DFT results

According to RPBE, monoclinic InNbO4 has an isotropic shear modulus of 52.5 GPa, an isotropic Young's modulus of 141 GPa, an isotropic Poisson's ratio of 0.342, an elastic constant C11 of 224 GPa, an elastic constant C12 of 114 GPa and an elastic constant C13 of 123 GPa.

According to r²SCAN with independent particles and G0W0's gap, at long wavelengths, zinc-blende AlP (F-43m) (on the r2SCAN structure) has a refractive index of 2.65 and a birefringence of 0.000. As measured, it has a refractive index of 2.97 (at the band-gap photon energy).

According to revPBE, beta-GaS (remark: it relaxed far from the starting structure) has an electronic permittivity of 4.45. In the lab, it shows an electronic permittivity of 5.3 (hexagonal, along c).

At the QSGW with the vertex level, Ba2YInSe5 (barium yttrium indium selenide) (Cmc2_1) (geometry from r2SCAN plus rVV10 nonlocal correlation) shows a theoretical band gap of 2.8 eV. In the lab, it shows a band gap of 2.31 eV (powder, diffuse reflectance).